Calculated properties

* CdHgSSe (space group R3m), (11-20)-oriented surface, film thickness 6.4 Å: DFT-PBEsol surface energy 0.32 J m⁻²
* Na3Sc3Ag6As4P2 (space group P321): PET-MAD-S 1.6 (machine-learned potential) formation energy per atom -0.64 eV/atom
* TiRu2NbO8 (space group Cmmm), neutral H at an interstitial site, 24-atom supercell, elemental reference states: DFT-PBEsol (remark: doubtful) formation energy -0.34 eV
* CaPd2P2 (space group I4/mmm), (100)-oriented surface, film thickness 6.2 Å: DFT-PBE (remark: doubtful) D(E) averaged from about 0.2 eV below to about 0.2 eV above E_F 0.394 states/eV per atom
* B2 AlRh (space group Pm-3m), Al-site Zn, 1 in every 16 substituted: DFT-PBE unit cell dimension a 3.002 Å, average distance from the dopant site to its 8 nearest neighbors 2.626 Å, relative change in volume per atom 0.013 %
* ZnO (space group F-43m), (110)-oriented surface, film thickness 8.2 Å: DFT-PBE calculated direct band gap 1.227 eV; vs lab value: bulk ZnO (zinc blende, F-43m): band gap 3.27 eV
* MgAg2Cd (space group Fm-3m), neutral Ag vacancy, 32-atom cell: DFT-PBEsol mean outward NN displacement Δr around the defect -0.094 Å, maximum change in position of a host atom 0.118 Å
* YSc4N5 (space group C2/m): PET-OMat-S (machine-learned potential) bulk elastic modulus 182 GPa
* ZrSeS2, Zr-site Ta (next to 4 S and 4 Se) in a sheet, 1 in every 8 substituted: DFT-PBEsol calculated E_gap (HOMO-LUMO) 0.000 eV
* Nb3W2C2N3 (space group P3m1), C-site B (site 1 of 2), dopant: B, 12.5%: DFT-PBE unit cell dimension a 2.951 Å, unit-cell parameter c 14.41 Å, average distance from the dopant site to its 6 nearest neighbors 2.238 Å, relative change in volume per atom 0.389 %
* Ga4Al4PNSb6 (space group I-42m): PET-OMAD-S (machine-learned potential) volume 24.8 A^3/atom
* Ge4Si3C (space group R3m), Si-site Ga (site 1 of 3), 1 in every 12 substituted: DFT-PBEsol unit cell dimension a 3.747 Å, unit-cell parameter c 37.59 Å, average distance from the dopant site to its 4 nearest neighbors 2.401 Å, relative change in volume per atom 0.359 %
* Ti2Ga (space group P63/mmc), (10-10) surface, 15.5 Å film: rVV10 D(E) averaged from about 0.2 eV below to about 0.2 eV above E_F 1.415 states/eV per atom
* PbSnSTe (space group R3m), (11-20)-oriented surface, film thickness 4.3 Å: DFT-HSE06 electron affinity χ 3.24 eV
* Zn2SSe (space group P3m1), (11-20)-oriented surface, film thickness 7.8 Å: DFT (LDA) calculated direct band gap 2.326 eV
* Zn2Te3O8 (space group C2/c), (001)-oriented surface, film thickness 17.3 Å: HSE06@PBE IP 7.03 eV
* Ga6Te3SeS2, sheet: DFT-PBEsol (remark: doubtful) electron affinity χ 4.58 eV
* InAlP2, (11-20)-cut slab, ~8 Å slab cut parallel to {110} of the cubic parent structure, with N occupying the outermost P sites: DFT-PBE nearest-neighbor distance averaged over all atoms 2.184 Å, thickness between the outermost atoms 6.134 Å, minimum distance d_min from a substitution site to any atom in the rest of the slab 1.831 Å
* 3C-SiC (space group F-43m), neutral vacant C site, 32-atom supercell: DFT-r2SCAN calculated widest band gap in the vicinity of the Fermi level 1.663 eV, calculated E_gap (HOMO-LUMO) 0.000 eV; vs lab value: undoped SiC (3C, F-43m): band gap 2.2 eV (298 K)
* Ta2NbC3 (space group C2/m), (100)-oriented surface, film thickness 6.7 Å: DFT-PBEsol surface energy 1.80 J m⁻²
* Y2ScInN4 (space group R-3m), (11-20)-oriented surface, film thickness 6.7 Å: PET-OMAD-S (machine-learned potential) surface energy 2.01 J m⁻²
* WMoSSe3 (space group Cm), sheet, 2 layers: PBE+D3(BJ) orientationally averaged effective hole mass (harmonic average) 1.229 m₀
* In2Al5PAs6 (space group P1), neutral vacant As site (site 2 of 6), 28-atom supercell: DFT-r2SCAN (remark: doubtful: the moment doesn't fit the electron count, so bands are partly filled on this k-mesh) total magnetic moment per cell 0.532 μB, highest spin moment of any atom 0.045 μB
* HfTaS2TeSe, free-standing 2D crystal: DFT (LDA) (remark: doubtful) D(E) averaged from about 0.4 eV below to about 0.4 eV above E_F 0.402 states/eV per atom
* alpha-SnSe (space group Pnma), sheet, 4 layers: optB88-vdW (remark: doubtful: the k-points may have missed a band edge, or a crossing of bands) electron affinity χ 3.76 eV; vs lab value: SnSe (orthorhombic (GeS-type, Pnma)): electron affinity 4.03 eV ((100) face, photoemission plus optical absorption)
* InGaSe2 (space group P-3m1): PBE+D3(BJ) volume 26.9 A^3/atom
* ZrAl3 (space group C2/m), In substituting for Al (site 2 of 3), 1 in 24: DFT-PBEsol D(E) averaged from about 0.4 eV below to about 0.4 eV above E_F 0.263 states/eV per atom
* Mg2PdAg (space group P4/mmm), Ag-site Li, 1 in every 8 substituted: DFT-PBEsol D(E) averaged from about 0.4 eV below to about 0.4 eV above E_F 0.357 states/eV per atom
* fcc K, neutral lattice vacancy, 27-atom supercell, elemental reference states: MACE-MPA-0 (machine-learned potential) formation energy 0.21 eV; vs lab value: K (bcc, Im-3m): vacancy formation energy 0.34 eV
* beta-Cu2HgI4 (space group I-42m), (101) surface, 5.4 Å film: DFT-r2SCAN electron affinity χ 3.92 eV
* RuCoSi2 (space group P21), (100)-oriented surface, film thickness 13.7 Å: DFT-PBEsol D(E) averaged from about 0.2 eV below to about 0.2 eV above E_F 0.518 states/eV per atom, spin polarization near E_F -9.88 %, highest spin moment of any atom 0.575 μB
* FeNiB2 (space group Amm2), (010)-oriented surface, film thickness 5.8 Å: DFT-PBE nearest-neighbor distance averaged over all atoms 1.917 Å, distance between the top and bottom atomic planes of the slab 4.268 Å, shortest interatomic distance 1.731 Å